Calculated properties

## rock-salt ytterbium monosulfide
vdW-DF2 results
B_0: 54 GPa
measured: bulk modulus 74 GPa

## huntite-type YAB
BEEF-vdW, Reuss's bound, as under hydrostatic pressure results
B_0: 176 GPa

## α-alumina
MS2 results
B_0: 256 GPa
measured: bulk modulus 254 GPa (corundum, adiabatic)

## Ca2N (dicalcium nitride) (R-3m, rhombohedral)
SCAN results
B_0: 37 GPa
measured: bulk modulus 45 GPa (synchrotron powder XRD in a diamond-anvil cell at room temperature)

## orthorhombic CsPbBr3 (Pnma)
PBE0 results
B_0: 18 GPa
measured: bulk modulus 15 GPa (orange 3D perovskite, single crystal, high-pressure single-crystal XRD)

## antigorite m = 17 (Mg48Si34O147H62)
PBE+D3 results
remark: it relaxed far from the starting structure
B_0: 66 GPa

## RbTi2P3O12 (R-3c, rhombohedral)
MS2 results
B_0: 126 GPa
measured: bulk modulus 104 GPa (R-3c, single crystal, high-pressure single-crystal XRD)

## tetragonal Pb2CsBr5
vdW-DF-cx, Reuss's bound, as under hydrostatic pressure results
B_0: 15 GPa
measured: bulk modulus 11.5 GPa (tetragonal layered, high-pressure diffraction)

## ErPdBi (F-43m)
HSE06+D3 results
B_0: 103 GPa

## NaCl-type yttrium antimonide
vdW-DF2 results
B_0: 54 GPa
measured: bulk modulus 58 GPa

## Ca2CuO3 (dicalcium cuprate) (Immm, orthorhombic)
r²SCAN, Reuss's bound at 300 K results
B_0: 114 GPa

## chalcopyrite copper indium telluride
BEEF-vdW results
B_0: 38 GPa
measured: bulk modulus 36 GPa